Calculated properties

compound, space group, case, functional, result, observed
ZrHf₂Si₃N₈, P1, -, DFT-PBEsol, a 5.730 Å; b-axis length 5.735 Å; lattice parameter c 5.752 Å, -
Ti₃ZrO₈, C222, -, DFT-PBE, a 5.449 Å; b-axis length 10.03 Å; lattice parameter c 5.456 Å, -
NiLiP, P4/nmm, -, DFT-PBE, a 3.725 Å; lattice parameter c 5.834 Å; crystallographic density D_x 3.962 g/cm3; mean NN distance 2.368 Å; minimum nearest-neighbour distance 2.264 Å, -
zinc-blende InP, F-43m, "Cd substituting for In, 1 in 16", DFT-r2SCAN, a 5.901 Å; mean distance between the dopant and its 4 nearest neighbours 2.559 Å; relative change in volume per atom -0.165 %, -
Al₂NP, R3̄m, "Si at the N position, 1 in 7", DFT-PBEsol, a 3.251 Å; lattice parameter c 16.64 Å; mean distance between the dopant and its 6 nearest neighbours 2.470 Å; relative change in volume per atom 7.585 %, -
Bh PtCo, -, -, DFT-PBEsol, a 2.680 Å; lattice parameter c 4.210 Å; crystallographic density D_x 16.11 g/cm3; mean NN distance 2.612 Å; minimum nearest-neighbour distance 2.612 Å, "PtCo (P4/mmm): density 15.7 g/cm³ (permanent-magnet alloy, 76.7 wt% Pt)"
LiNbO3-type zinc metagermanate, -, -, DFT-PBE, a 5.091 Å; lattice parameter c 13.26 Å; crystallographic density D_x 6.224 g/cm3; mean NN distance 1.918 Å; minimum nearest-neighbour distance 1.897 Å, -
hexagonal Na3Sb, P63/mmc, "Sr substituting for Na (11-fold site), 1 in 18", DFT-PBEsol, a 5.342 Å; lattice parameter c 9.641 Å; mean distance between the dopant and its 11 nearest neighbours 3.503 Å; relative change in volume per atom 3.466 %, -
rutile-type cobaltous fluoride, -, "Fe at the Co position, 1 in 8", DFT-PBE, a 4.738 Å; lattice parameter c 3.230 Å; mean distance between the dopant and its 6 nearest neighbours 2.069 Å; relative change in volume per atom 0.447 %, -
Sc₃GaN₄, P4̄3m, -, DFT-PBEsol, a 4.765 Å, -
Al₂In₃P₄As, Cm, -, DFT-PBEsol, a 13.44 Å; b-axis length 4.062 Å; lattice parameter c 9.953 Å, -
6H-zinc monosulfide, -, "Br at the S position (site 3 of 3), 5.56% Br", DFT-PBE, a 3.886 Å; lattice parameter c 19.12 Å; mean distance between the dopant and its 4 nearest neighbours 2.692 Å; relative change in volume per atom 3.209 %, -
InGaZnO₄ (indium gallium zinc oxide), R3m, "Si at the Ga position, 1 in 4", DFT-PBEsol, a 3.317 Å; lattice parameter c 25.62 Å; mean distance between the dopant and its 5 nearest neighbours 1.765 Å; relative change in volume per atom -0.355 %, -
La2O2Se, P-3m1, "S substituting for Se, 1 in 6", DFT-PBEsol, a 4.046 Å; lattice parameter c 7.061 Å; mean distance between the dopant and its 6 nearest neighbours 3.058 Å; relative change in volume per atom -0.737 %, -
TiGeSi, Fdd2, -, DFT-PBEsol, a 4.881 Å; b-axis length 8.626 Å; lattice parameter c 8.362 Å; crystallographic density D_x 5.606 g/cm3; mean NN distance 2.571 Å; minimum nearest-neighbour distance 2.571 Å, -
Mo₃TiCN₃, P3m1, -, DFT-r2SCAN, a 2.876 Å; lattice parameter c 11.21 Å, -
tolbachite (copper dichloride), C2/m, -, r2SCAN+D3(BJ), a 6.778 Å; b-axis length 3.300 Å; lattice parameter c 6.525 Å; crystallographic density D_x 3.484 g/cm3; mean NN distance 2.277 Å; conventional unit cell angle β 118.6 degrees, "a = 6.904, b = 3.3, c = 6.824 Å (298 K, powder X-ray diffraction, on the paper's own axes), density 3.386 g/cm³"
InGa7As7Se, P1, middle pair, DFT-PBEsol, a 7.771 Å; b-axis length 8.171 Å; lattice parameter c 12.56 Å; d_min(Se–Se) 4.327 Å, -
BP (boron monophosphide), -, "Si at the B position in a sheet, 1 in 16", DFT-PBE, a 3.230 Å; vertical distance between the top and bottom atoms 1.111 Å; mean distance between the dopant and its 3 nearest neighbours 2.216 Å; change in the in-plane area per atom 0.923 %, -
L10 NiPd, P4/mmm, -, DFT-PBEsol, a 2.663 Å; lattice parameter c 3.554 Å; crystallographic density D_x 10.88 g/cm3; mean NN distance 2.589 Å; minimum nearest-neighbour distance 2.589 Å, -
GeSb₂STe₃, R3m, "Bi at the Ge position, 1 in 4", r2SCAN+rVV10, a 4.203 Å; lattice parameter c 40.91 Å; mean distance between the dopant and its 3 nearest neighbours 2.985 Å; relative change in volume per atom 2.255 %, -
PtSnS₃Se, P3m1, "I at the Se position, under -0.8% of biaxial strain in the (0001) plane (on the ordered crystal's own axes), 1 in 4", PBE+D3(BJ), a 3.618 Å; lattice parameter c 11.39 Å; mean distance between the dopant and its 3 nearest neighbours 3.008 Å; relative change in volume per atom 2.382 %, -
ZrO2, P42/nmc, -, DFT-PBEsol, a 3.585 Å; lattice parameter c 5.178 Å; crystallographic density D_x 6.149 g/cm3; mean NN distance 2.074 Å; minimum nearest-neighbour distance 2.074 Å, "a = 3.592, c = 5.179 Å (diffraction), density 6.04 g/cm³ (tetragonal, ceramic)"
GaBPAs, R3m, -, DFT-r2SCAN, a 3.604 Å; lattice parameter c 18.10 Å, -